Simulation summary

LC-ωPBE predicts that monoclinic TlGaSe2 [C2/c] (on the r2SCAN+rVV10 structure) has a theoretical smallest direct gap of 5.98 eV.
PBE+D3 gives zirconium silicon sulfide [P4/nmm, No. 129] an average volume per atom of 16.6 Å³ per atom. In the lab, ZrSiS (P4/nmm) shows a volume of 16.86 Å³/atom (diffraction).
r²SCAN+D3 predicts that cubic cesium calcium chloride has a lattice parameter a of 5.377 Å. As measured, CsCaCl3 (Pm-3m) has a = 5.399 Å (cubic perovskite, 260 K, neutron powder diffraction).
MS2 gives Heusler GaVNi2 a spin magnetic moment of Ni of 0.00 Bohr magnetons and a spin magnetic moment of V of 0.00 Bohr magnetons.
PBE predicts that Na6Si3OS8 [P21/c, No. 14] has an average volume per atom of 22.9 Å³ per atom.
r²SCANh gives bismuth telluroiodide [P3m1, No. 156] a theoretical smallest direct gap of 2.03 eV. As measured, BiTeI (P-3m1) has a band gap of 0.38 eV.
PBE gives CsBa2SnS4Cl [P21/c] a heat of formation of -1.58 eV atom⁻¹.
revPBE+D3 gives InGdBa2Te5 [Cmc21, No. 36] a spin magnetic moment of Gd of 6.91 Bohr magnetons.
r²SCAN gives silver iodate [Pca21, No. 29] an average volume per atom of 15.6 Å³ per atom. Experiment gives AgIO3 (Pca21) a volume of 15.94 Å³/atom (diffraction).
PBE0 predicts that rock-salt CaTe [Fm-3m] has a theoretical smallest direct gap of 4.22 eV.
HSE06+D3 gives marcasite-type osmium diphosphide [Pnnm, No. 58] a theoretical energy band gap of 1.46 eV. Measurements on OsP2 (Pnnm) find a band gap of 1.13 eV (powder, 298 K, diffuse reflectance).
CAM-B3LYP predicts that bismuth thiophosphate [Ibca, No. 73] (on the r2SCAN+rVV10 structure) has a theoretical smallest direct gap of 4.90 eV.
G0W0 from r²SCAN predicts that cubic BaSnO3 [Pm-3m] (on the r2SCAN structure) has a theoretical energy band gap of 2.97 eV. In experiments on it, the band gap is 3.1 eV (perovskite).
HSEsol gives inverse spinel cobalt gallate [Imma, No. 74] a spin magnetic moment of Co of 2.58 Bohr magnetons.
r²SCAN gives CuBaB2O5 [C2, No. 5] a lattice parameter a of 6.470 Å, a unit-cell edge length b of 9.159 Å, a lattice parameter c of 4.020 Å and a β of 96.25 degrees. Measurements on it find a = 6.485, b = 9.165, c = 3.971 Å (on the paper's own axes).
revPBE gives lacunar spinel Nb4GaS8 a total magnetic moment per atom of 0.00 μB per atom.